{"formula": "Ba3Zn2Pb2Si2", "sg": "Cm, no. 8", "xc": "r²SCAN", "mean atomic volume [Å³/atom]": 30.5}
{"formula": "TiWAl10", "sg": "P312", "case": "+1.5% biaxial strain in the (0001) plane", "xc": "r²SCAN", "density of electronic states g(E) within roughly 0.4 eV on either side of the Fermi level [states/eV per atom]": 0.389, "spin polarization near the Fermi level [%]": -20.22}
{"formula": "Zn2Cd2SSe2Te", "sg": "Amm2, no. 38", "xc": "MS2", "remark": "doubtful: it includes the strain energy of another functional's geometry", "formation energy from the elements [eV atom⁻¹]": -0.53}
{"formula": "phosphoric acid", "sg": "Cm, no. 8", "case": "at a pressure of 1 GPa", "xc": "HSE06+D3", "computed bandgap [eV]": 7.88}
{"formula": "TaNbRu2Co4", "sg": "Pmm2", "xc": "GGA-PBEsol", "computed bandgap [eV]": 0.00}
{"formula": "CaGa2Bi2", "sg": "P63/mmc, no. 194", "xc": "GGA-PBEsol", "formation energy from the elements [eV atom⁻¹]": -0.28}
{"formula": "CdFeC2O6", "sg": "R-3, no. 148", "case": "NSP calculation", "xc": "r²SCAN", "cell parameter a [Å]": 4.710, "unit-cell parameter c [Å]": 15.30, "ρ [g/cc]": 4.886, "⟨d_NN⟩ [Å]": 1.460}
{"formula": "hafnium oxide", "sg": "Fm-3m, no. 225", "case": "at the lattice parameters of NpO2", "xc": "rVV10+U", "G_VRH [GPa]": 39.35, "VRH-averaged elastic modulus E [GPa]": 101.3, "elastic stiffness constant C11 [GPa]": 298.7, "elastic stiffness constant C12 [GPa]": -29.99, "elastic stiffness constant C44 [GPa]": 5.82, "experimental value": "unstrained HfO2 (P21/c): shear modulus 109.2 GPa (powder, sonic resonance at room temperature); unstrained HfO2 (phase not stated): Young's modulus 220 GPa"}
{"formula": "Lu4AsSb2Bi", "sg": "P2/m, no. 10", "xc": "GGA-PBEsol", "ρ [g/cc]": 9.742, "⟨d_NN⟩ [Å]": 2.929, "cell parameter a [Å]": 7.259, "cell length b [Å]": 4.189, "unit-cell parameter c [Å]": 7.291, "β (conventional cell) [°]": 109.4}
{"formula": "InBiSb2S3Te3", "sg": "Cm", "case": "Cm order with 100% unlike pairs", "xc": "r²SCAN", "m_e* [mₑ]": 0.20}
{"formula": "TiCoRhSi", "sg": "Cmmm", "xc": "GGA-PBEsol", "mean atomic volume [Å³/atom]": 12.5}
{"formula": "TiMo2Co", "sg": "Imm2, no. 44", "case": "uudd state", "xc": "DFT-LDA", "density of electronic states g(E) within roughly 0.4 eV on either side of the Fermi level [states/eV per atom]": 1.081, "highest spin moment of any atom [Bohr magnetons]": 0.860, "total energy relative to the calculation initialised with parallel magnetic moments [meV per Co atom]": -2.947}
{"formula": "MgCd3Nb4Bi4", "sg": "Amm2", "case": "on the lattice of MgCd3Hf4Bi4", "xc": "r2SCAN-L", "remark": "doubtful", "density of electronic states g(E) within roughly 0.4 eV on either side of the Fermi level [states/eV per atom]": 0.510}
{"formula": "BaGa2P2O7", "sg": "R32, no. 155", "xc": "LAK", "remark": "doubtful: it includes the strain energy of another functional's geometry", "formation energy from the elements [eV atom⁻¹]": -2.23}
{"formula": "Fe6CdSi", "sg": "R-3m, no. 166", "case": "NSP calculation", "xc": "WC", "remark": "doubtful: it includes the strain energy of another functional's geometry", "ΔE relative to the FM-initialized calculation [meV per Fe atom]": 229.7}
{"formula": "TiCrP", "sg": "P-62m, no. 189", "case": "(0001)-plane biaxial strain: +2.4%", "xc": "HSE", "computed bandgap [eV]": 0.00}
{"formula": "CoCu3Al4", "sg": "P4/mmm, no. 123", "xc": "GGA-PBEsol", "net spin moment [μ_B/atom]": 0.03}
{"formula": "C6Al2Cl10N2S4", "sg": "P-1", "case": "at 1.5 GPa", "xc": "DD-r2SCANH", "computed bandgap [eV]": 2.35}
{"formula": "BaSr3Zr4O12", "sg": "P-42m, no. 111", "case": "(001)-plane biaxial strain: -0.5%", "xc": "GGA-PBEsol", "total energy per atom referenced to zero strain [meV/atom]": 0.678, "mean in-plane normal stress in the tension-positive convention [GPa]": -1.462}
{"formula": "SnPtS4", "sg": "P-4m2, no. 115", "xc": "HSE", "formation energy from the elements [eV atom⁻¹]": -0.44}
{"formula": "ScSn2N3", "sg": "P-3m1, no. 164", "xc": "PET-OMAD-S (machine-learned potential)", "B_0 [GPa]": 156}
{"formula": "CdLaAu2Zn2", "sg": "P-3m1, no. 164", "case": "+2.25% [11-20] uniaxial strain", "xc": "r²SCAN", "average lateral strain [%]": -0.783}
{"formula": "C4H7BrClNS2", "sg": "Cc, no. 9", "xc": "HSE", "computed bandgap [eV]": 3.53}
{"formula": "Mg5ZnSSe5", "sg": "R3, no. 146", "xc": "GGA-PBEsol", "elastic Debye temperature θ_D [K]": 251.4}